First-principles data

compound; space group; case; functional; result; measured
TaIrSn; F-43m; -; PBE; magnetic moment 0.00 μB per atom; -
MnNaP2O7; P1; -; r2SCAN+U; V/N 11.1 Å³ per atom; MnNaP2O7 (P-1): volume = 12.18 Å³/atom (diffraction)
chromium(II,III) fluoride (Cr2F5); P-1; transition: Néel; r2SCAN+U fit to orders; Weiss temperature θ from a fit to spin-configuration energies -533 K; Cr2F5 (phase not stated): Curie-Weiss temperature = -95 K (magnetic susceptibility)
FeGaGe; P4/nmm; -; r2SCAN+rVV10; "maximum local magnetic moment 2.08 μ_B; magnetisation μ_0M 0.00 T; abs((N_↑ − N_↓)/(N_↑ + N_↓)) at E_F 0.0 %; E(lowest non-FM order) − E(FM) -56 meV per magnetic atom"; -